Computed values

## AsCl2Br [P1, no. 1], under 4 GPa
rVV10 results
atomic volume: 24.9 A^3/atom

## In2Ga2P2SbAs [P2]
DFT-PBEsol results
atomic volume: 25.4 A^3/atom

## Sb2Te3 [P2_1/m, no. 11]
DFT-HSE06 results
atomic volume: 35.5 A^3/atom
expt.: Sb2Te3 (R-3m): volume 31.97 Å³/atom (302 K, diffraction)

## Ca3SSe2 [P-3m1, no. 164], under 2 GPa
DFT-r2SCAN results
atomic volume: 24.4 A^3/atom

## NbMoS3Se [P3m1]
SCAN+rVV10 results
atomic volume: 19.3 A^3/atom

## TaNb5Si4 [P4/m]
DFT-PBEsol results
atomic volume: 15.6 A^3/atom

## Ga4Al3PAs6 [R3m, no. 160], uniaxial [0001] strain of +1.5%
DFT-HSE06 results
atomic volume: 22.8 A^3/atom

## HfCoNiIn [I-4m2, no. 119]
DFT-r2SCAN results
atomic volume: 15.3 A^3/atom

## LiInSeTe [R3m, no. 160]
SG4 results
atomic volume: 28.8 A^3/atom

## LaRhGe [P4/nmm, no. 129]
r2SCAN+rVV10 results
atomic volume: 21.6 A^3/atom

## Ti4WCu3 [P4/mmm, no. 123]
DFT-r2SCAN results
atomic volume: 14.8 A^3/atom

## LaBiRuAlO6 [R3, no. 146], under 12 GPa
DFT-PBEsol results
atomic volume: 10.8 A^3/atom

## HfZrCTe [P-6m2, no. 187]
DFT-HSE06 results
atomic volume: 17.7 A^3/atom

## PbCd2ZnSe4 [Pm], +1.2% biaxial strain in the (001) plane
DFT-PBEsol results
atomic volume: 28.0 A^3/atom

## 3R-TaSe2 [R3m]
rVV10 results
atomic volume: 22.9 A^3/atom
expt.: TaSe2 (P63/mmc): volume 21.67 Å³/atom (diffraction)

## VRu2 [Immm]
DFT-PBEsol results
atomic volume: 13.3 A^3/atom